Formula  Symmetry  System  experimental value  Method  Volume per atom [Å³/atom]
K2NiF4-type Ca2SiO4  -  -  Ca2SiO4 (P21/c): volume 12.32 Å³/atom (diffraction)  PBEsol  10.5
PtCo3N  Pm-3m  -2% biaxial strain in the (001) plane  -  SevenNet-0 (machine-learned potential)  10.3
Bi2Ba4O  I4/mmm  -  -  AM05  36.6
LiAu3Y4  P4/mmm  +1.2% biaxial strain in the (001) plane  -  PET-OMat-S (machine-learned potential)  24.1
Mg3Pb4S7  R-3m  +0.75% uniaxial strain along [0001]  -  PBEsol  22.1
CuNiBa  P-6m2  -  -  PBEsol  22.0
MgCdCuInSe4  Cm  -  -  optB88-vdW  27.2
WAgGa2  P4/mmm  -  -  PBEsol  15.4
2H-WS2  -  +2% uniaxial strain along [1-100]  unstrained WS2 (P63/mmc): volume 17.68 Å³/atom (diffraction)  rev-vdW-DF2  18.2
ZnNiAgLa  R3m  -  -  r2SCAN  20.3
BiLaLi2Se2S2  P2/m  -  -  LDA  22.2
Sc2Ag2S3Se  C2  -  -  PBEsol  24.0